formula & symmetry & case & functional & remark & result & measured \\
\hline
InB$_{2}$AlP$_{4}$ & No. 38 & uniaxial strain ∥ [001]: +2%, transverse dimensions constant & PET-MAD-S 1.6+D3(BJ) (machine-learned potential) & - & total energy per atom referenced to zero strain 4.622 meV/atom; stress along the uniaxial loading direction (positive for tension) 4.413 GPa & - \\
CrSi (chromium monosilicide) & No. 198 & - & PBE & - & DOS near E$_{F}$ (about ±0.2 eV) 1.063 states/eV per atom & - \\
litharge (lead(II) oxide) & - & - & HSE06@PBE & - & calculated minimum direct energy gap 3.230 eV & smallest direct gap 2.84 eV (300 K, optical absorption) \\
Cu$_{3}$TeS$_{3}$Cl & No. 160 & +1.6% biaxial strain parallel to (0001), zero out-of-plane strain & PBE & - & min. optical phonon freq. at Γ (imag. as negative) 59.66 cm⁻¹ & - \\
Co$_{8}$Nb$_{3}$Ta & No. 160 & +1.6% [0001] uniaxial strain & PBE & - & unit cell dimension a 4.733 Å; c 23.64 Å; ρ 10.11 g/cm^3; mean distance to the closest neighbouring atom 2.501 Å; minimum first-shell distance around Co 2.356 Å; d$_{max}$ from Co to its first coordination shell 2.403 Å & - \\
WTi$_{5}$C$_{3}$ & No. 8 & - & GFN1-xTB (tight binding) & - & polycrystalline shear modulus in the Voigt-Reuss-Hill approximation 84.32 GPa; Hill Young's modulus E$_{H}$ 222.9 GPa & - \\
Cd$_{2}$SeTe & No. 156 & - & r²SCAN & - & polycrystalline shear modulus in the Voigt-Reuss-Hill approximation 14.11 GPa; Hill Young's modulus E$_{H}$ 38.30 GPa; C$_{11}$ 65.09 GPa; C$_{12}$ 37.63 GPa; C$_{13}$ 30.83 GPa & - \\
NbHfSrPbO$_{6}$ & No. 216 & - & MACE-MPA-0 (machine-learned potential) & - & min. optical phonon freq. at Γ (imag. as negative) -120.1 cm⁻¹ & - \\
K$_{3}$ClI$_{2}$ & No. 164 & biaxially strained by -2.4% in the (11$\bar{2}$0) plane & r²SCAN & - & static k value 4.9 & - \\
NbWS2Se2 & - & sheet, -1.5% biaxial strain in its plane & PBEsol & doubtful & WF 5.79 eV & - \\
Sn$_{2}$GeSi$_{5}$ & No. 8 & - & LAK & doubtful: it includes the strain energy of another functional's geometry & heat of formation 0.18 eV/atom & - \\
B4 magnesium oxide & - & biaxially strained by +1% in the (11$\bar{2}$0) plane & PBEsol & - & CBM effective mass 0.34 m_0 & - \\
Hf2ZrSiO8 & I-4m2 & - & r²SCAN & - & volume 12.0 A^3/atom & - \\
Ni$_{3}$PdSiGe$_{3}$ & No. 6 & +1.2% [100] uniaxial strain & PW91 & - & DOS near E$_{F}$ (about ±0.2 eV) 0.308 states/eV per atom & - \\
RbKRhF6 & F-43m & +0.75% uniaxial strain along [001] & PBEsol & - & volume 16.5 A^3/atom & - \\
Nb$_{4}$Ti$_{4}$C$_{5}$ & No. 8 & biaxially strained by +3.6% in the (001) plane & r²SCAN & - & DOS near E$_{F}$ (about ±0.4 eV) 0.450 states/eV per atom & - \\
NbTiZrN$_{3}$ & No. 44 & biaxially strained by +0.8% in the (001) plane & RPBE & - & volume 11.2 A^3/atom & - \\
HfWN2 & P-3m1 & - & PBE & - & volume 11.0 A^3/atom & - \\
MnP-type PdGe & Pnma & - & PBEsol & - & volume 15.8 A^3/atom & volume 15.75 Å³/atom (diffraction) \\
LiNaI$_{6}$O$_{16}$ & No. 81 & biaxially strained by +0.8% in the (100) plane & PBE & doubtful: the cell may not be fully relaxed & ρ 4.365 g/cm^3; mean distance to the closest neighbouring atom 1.892 Å; minimum first-shell distance around Li 2.285 Å; d$_{max}$ from Li to its first coordination shell 2.290 Å; (100) out-of-plane strain -0.655 % & - \\
PtAg$_{3}$ & No. 221 & biaxially strained by +1.5% in the (001) plane & r²SCAN & - & volume 16.8 A^3/atom & - \\
AlGaInP$_{3}$ & No. 44 & - & optB88-vdW & doubtful: it includes the strain energy of another functional's geometry & heat of formation -0.44 eV/atom & - \\
Al$_{7}$Ni$_{5}$Co$_{2}$ & No. 10 & biaxially strained by +2.4% in the (010) plane & LDA & - & d$_{max}$ from Al to its first coordination shell 2.958 Å; (010) out-of-plane strain -2.390 % & - \\
Mo$_{4}$SeTe$_{7}$ & No. 6 & biaxially strained by -1.5% in the (001) plane & LDA & doubtful & CBM effective mass 0.47 m_0 & - \\